Simulation summary

Formula  Symmetry  Case  Theory  Result  experiment
Na2PdBr3Cl  Amm2  -  GGA-PBEsol  theoretical density 3.836 g/cm^3; avg. NN distance r_NN 2.539 angstrom; cell parameter a 3.826 angstrom; lattice constant b 9.391 angstrom; mean bond length between the Na site and its 8 nearest neighbours 3.124 angstrom  -
GeBiSb3S7  P3m1  -  rVV10  theoretical density 4.861 g/cm^3; avg. NN distance r_NN 2.751 angstrom; cell parameter a 3.983 angstrom; cell length c 21.67 angstrom; avg. 1NN shell distance (S site) 2.828 angstrom  -
Mo5B6  Cmmm  -  r²SCAN  theoretical density 8.347 g/cm^3; avg. NN distance r_NN 2.046 angstrom; cell parameter a 3.078 angstrom; lattice constant b 22.37 angstrom; cell length c 3.147 angstrom; avg. 1NN shell distance (Mo site) 2.358 angstrom  -
Si2GeO6  C2  -  GGA-PBEsol  theoretical density 3.170 g/cm^3; avg. NN distance r_NN 1.639 angstrom; cell parameter a 8.664 angstrom; lattice constant b 4.932 angstrom; cell length c 5.511 angstrom; angle between the a and c axes of the conventional cell 90.66 °  -
Sn3C2Si  P3m1  -  GGA-PBEsol  theoretical density 6.164 g/cm^3; avg. NN distance r_NN 2.124 angstrom; cell parameter a 3.240 angstrom; cell length c 12.10 angstrom; mean bond length between the C site and its 4 nearest neighbours 1.941 angstrom  -
SbSeS  C2/m  -  PBE+D3(BJ)  theoretical density 5.356 g/cm^3; avg. NN distance r_NN 2.459 angstrom; cell parameter a 15.81 angstrom; lattice constant b 3.975 angstrom; cell length c 11.33 angstrom; angle between the a and c axes of the conventional cell 125.9 °  -
ordered AuCl0.5I0.5  P3m1  -  GGA-PBEsol  theoretical density 8.000 g/cm^3; cell length c 7.296 angstrom; mean bond length between the Au site and its 4 nearest neighbours 2.665 angstrom  -
ordered Ta0.5Nb0.5C  R-3m  -  GGA-PBEsol  theoretical density 11.25 g/cm^3; avg. NN distance r_NN 2.219 angstrom  -
AlInSe2Te  R3m  -  PBE+D3(BJ)  theoretical density 5.781 g/cm^3; avg. NN distance r_NN 2.701 angstrom; cell parameter a 3.834 angstrom; cell length c 28.92 angstrom; mean bond length between the Al site and its 6 nearest neighbours 2.642 angstrom  -
CuCdZnO3  P3m1  -  GGA-PBEsol  theoretical density 6.196 g/cm^3; avg. NN distance r_NN 1.989 angstrom; cell parameter a 3.299 angstrom; cell length c 16.45 angstrom; mean bond length between the Cu site and its 4 nearest neighbours 1.969 angstrom  -
zinc-blende GaP  F-43m  -2% biaxial strain in the (110) plane  GGA-PBEsol  theoretical density 4.286 g/cm^3; avg. NN distance r_NN 2.322 angstrom; smallest first-neighbour distance of gallium 2.322 angstrom; maximum first-shell Ga–neighbour separation r_max 2.342 angstrom; strain along the (110) plane normal 1.198 %  unstrained GaP (cubic -43m, F-43m): density = 4130 kg/m³, or 4.13 g/cm³
MnCr2Co  P3m1  -  GGA-PBEsol  theoretical density 8.461 g/cm^3; avg. NN distance r_NN 2.426 angstrom; cell parameter a 2.454 angstrom; cell length c 8.201 angstrom; mean bond length between the Cr site and its 12 nearest neighbours 2.499 angstrom  -
ordered Ge0.75Sn0.25  P-3m1  -  GGA-PBE  theoretical density 5.194 g/cm^3; avg. NN distance r_NN 2.542 angstrom; cell parameter a 4.231 angstrom; cell length c 13.88 angstrom; mean bond length between the Sn site and its 4 nearest neighbours 2.649 angstrom  -
chalcocyanite (copper sulfate)  -  -  GGA-PBEsol  theoretical density 3.925 g/cm^3; avg. NN distance r_NN 1.556 angstrom; cell parameter a 8.395 angstrom; lattice constant b 6.613 angstrom; cell length c 4.865 angstrom; mean bond length between the Cu site and its 6 nearest neighbours 2.104 angstrom  density = 3.89 g/cm³ (chalcocyanite, calculated from the cell, X-ray cell), a = 8.396, b = 6.676, c = 4.827 Å (single crystal, 100 K, single-crystal X-ray diffraction, on the paper's own axes)
La2MoN2O2  P-6m2  -  GGA-PBEsol  theoretical density 6.950 g/cm^3; avg. NN distance r_NN 2.210 angstrom; cell parameter a 3.480 angstrom; cell length c 9.878 angstrom; mean bond length between the La site and its 6 nearest neighbours 2.474 angstrom  -
TiOs2  P63/mmc  -  r²SCAN  theoretical density 15.20 g/cm^3; avg. NN distance r_NN 2.636 angstrom; cell parameter a 5.091 angstrom; cell length c 8.338 angstrom; mean bond length between the Ti site and its 16 nearest neighbours 3.016 angstrom  -
cubic gallium arsenide  -  -  GGA-PBEsol  theoretical density 5.294 g/cm^3; avg. NN distance r_NN 2.451 angstrom; cell parameter a 5.661 angstrom; mean bond length between the As site and its 4 nearest neighbours 2.451 angstrom  density = 5.317 g/cm³ (zincblende, 300 K), a = 5.66 Å (zincblende, 298 K)
ScGaO3  P63/mmc  -  GGA-PBEsol  theoretical density 4.914 g/cm^3; avg. NN distance r_NN 1.968 angstrom; cell parameter a 3.289 angstrom; cell length c 11.73 angstrom; mean bond length between the Sc site and its 6 nearest neighbours 2.137 angstrom  -
Al2O2Se  I4/mmm  -  GGA-PBEsol  theoretical density 4.460 g/cm^3; avg. NN distance r_NN 2.126 angstrom; cell parameter a 3.424 angstrom; cell length c 10.47 angstrom; mean bond length between the Al site and its 4 nearest neighbours 1.907 angstrom  -
cubic lead titanate  Pm-3m  starting symmetry: Pmmm  GGA-PBEsol  theoretical density 8.353 g/cm^3; avg. NN distance r_NN 2.122 angstrom; cell parameter a 3.920 angstrom; shortest distance between lead and a neighbouring atom 2.772 angstrom  a = 3.961 Å (cubic perovskite); PbTiO3 (P4mm): density = 7.9 g/cm³ (single crystal)
rock salt niobium carbide  Fm-3m  (001) in-plane biaxial strain of -0.8%  GGA-PBE  theoretical density 7.837 g/cm^3; avg. NN distance r_NN 2.223 angstrom; smallest first-neighbour distance of niobium 2.223 angstrom; maximum first-shell Nb–neighbour separation r_max 2.248 angstrom; strain along the (001) plane normal 0.305 %  unstrained NbC (fcc, Fm-3m): density = 7.8 g/cm³ (pyrolytic deposit)
Ba2HgMgO4  P4/mmm  -  GGA-PBEsol  theoretical density 6.404 g/cm^3; avg. NN distance r_NN 2.172 angstrom; cell parameter a 4.038 angstrom; cell length c 8.959 angstrom; mean bond length between the Mg site and its 4 nearest neighbours 2.019 angstrom  -
KNaVF6  F-43m  -2% biaxial strain in the (001) plane  GGA-PBEsol  theoretical density 2.795 g/cm^3; avg. NN distance r_NN 1.997 angstrom; smallest first-neighbour distance of sodium 2.188 angstrom; maximum first-shell Na–neighbour separation r_max 2.293 angstrom; strain along the (001) plane normal 0.962 %  -
GaAl2Sb3  Imm2  -  GGA-PBEsol  theoretical density 4.652 g/cm^3; avg. NN distance r_NN 2.656 angstrom; cell parameter a 4.355 angstrom; lattice constant b 13.05 angstrom; cell length c 6.143 angstrom; mean bond length between the Sb site and its 4 nearest neighbours 2.664 angstrom  -
WNb  Cmmm  -  GGA-PBEsol  theoretical density 13.98 g/cm^3; avg. NN distance r_NN 2.769 angstrom; cell parameter a 3.204 angstrom; lattice constant b 4.516 angstrom; cell length c 4.542 angstrom; mean bond length between the W site and its 8 nearest neighbours 2.774 angstrom  -
BiInGa2O6  R-3  R-3 ordering, 100% unlike pairs  GGA-PBE  theoretical density 7.467 g/cm^3; avg. NN distance r_NN 2.046 angstrom; cell parameter a 5.413 angstrom; cell length c 29.41 angstrom  -
BaCaZr2O6  P4/mmm  -  GGA-PBEsol  theoretical density 5.316 g/cm^3; avg. NN distance r_NN 2.229 angstrom; cell parameter a 4.146 angstrom; cell length c 8.286 angstrom; mean bond length between the Zr site and its 6 nearest neighbours 2.073 angstrom  -
ordered Sc0.625Al0.375N  P-6m2  -  r²SCAN  theoretical density 3.555 g/cm^3; avg. NN distance r_NN 2.077 angstrom; cell parameter a 3.598 angstrom; cell length c 17.41 angstrom; mean bond length between the Sc site and its 4 nearest neighbours 2.092 angstrom  -
AuAlF4  Cmmm  -  GGA-PBEsol  theoretical density 5.846 g/cm^3; avg. NN distance r_NN 1.907 angstrom; cell parameter a 7.484 angstrom; lattice constant b 8.141 angstrom; cell length c 2.797 angstrom; mean bond length between the Au site and its 8 nearest neighbours 2.620 angstrom  -
Sc2O3  Fdd2  -  GGA-PBEsol  theoretical density 4.171 g/cm^3; avg. NN distance r_NN 2.061 angstrom; cell parameter a 9.985 angstrom; lattice constant b 14.50 angstrom; cell length c 3.033 angstrom; mean bond length between the Sc site and its 4 nearest neighbours 2.100 angstrom  Sc2O3 (cubic, Ia-3): density = 3860 kg/m³
CoSi2 (cobalt disilicide)  I4/mmm  -  GGA-PBE  theoretical density 5.294 g/cm^3; avg. NN distance r_NN 2.338 angstrom; cell parameter a 3.202 angstrom; cell length c 7.041 angstrom; shortest distance between cobalt and a neighbouring atom 2.356 angstrom  CoSi2 (cubic, Fm-3m): density = 4.95 g/cm³
BiGaSe2Te  R3m  -  PBE+D3(BJ)  theoretical density 7.197 g/cm^3; avg. NN distance r_NN 2.794 angstrom; cell parameter a 3.976 angstrom; cell length c 28.52 angstrom; mean bond length between the Bi site and its 6 nearest neighbours 3.029 angstrom  -